La3Ru2Cu4 (C2/m) / r2SCAN+SOC / volume per atom: 21 Å³ per atom
ZrW2MoN2 (P4mm) / PET-MAD-S 1.6 (machine-learned potential) / volume per atom: 13 Å³ per atom
La3Au2Si4 (C2/m) / r²SCAN / volume per atom: 23 Å³ per atom
Sr2PtCd3Ga4 (P-4m2) / r²SCAN / volume per atom: 23 Å³ per atom
CaIrO3-type MgSiO3 / MACE-MPA-0 (machine-learned potential) / volume per atom: 8 Å³ per atom [experiment: MgSiO3 (Pbca): volume = 10.39 Å³/atom (diffraction)]
Y2Cd2AlGa (Amm2) / r²SCAN / volume per atom: 23 Å³ per atom
InSb3Te6 (Pm) / rev-vdW-DF2 / volume per atom: 32 Å³ per atom
Ta4AlGe (I422) / PET-OMAD-S (machine-learned potential) / volume per atom: 17 Å³ per atom
Ti8AgAuGa6 (I4/mmm) / GGA-PBEsol / volume per atom: 15 Å³ per atom
CoVO4 (C2/m) / r2SCAN+rVV10 / volume per atom: 10 Å³ per atom
NiCuAg5Zn (Pmmm) / r²SCAN / volume per atom: 15 Å³ per atom
Cu2GaAlTe4 (Fmm2) / PET-OMAD-S (machine-learned potential) / volume per atom: 27 Å³ per atom
Ga3AlPSb3 (P3m1) / GGA-PBEsol / volume per atom: 26 Å³ per atom
BaCaAsF (P4/nmm) / HSE / volume per atom: 27 Å³ per atom
Al2MoO6 (P42/mnm) / GGA-PBEsol / volume per atom: 10 Å³ per atom
ScIr2As2 (Fmmm) / GGA-PBEsol / volume per atom: 17 Å³ per atom